According to DFT (r2SCAN), Zr4FeCa4Ge7O28 (P1) (remark: the magnetic order is undecided) has a magnetic moment per atom of 0.09 μB per atom. At the DFT (r2SCAN) level, zinc-blende CdS shows a mean atomic volume of 25.3 Å^3/atom. As measured, it has a volume of 24.81 Å³/atom (diffraction). According to DD-RSH-CAM, alpha-Mg2V2O7 (P21/c) has a calculated band gap of 6.67 eV. At the DFT (r2SCAN) level, the (11-21) facet of lanthanum beryllium aluminum sulfide (La3BeAlS7) (P63) shows a surface energy γ of 0.60 J/m².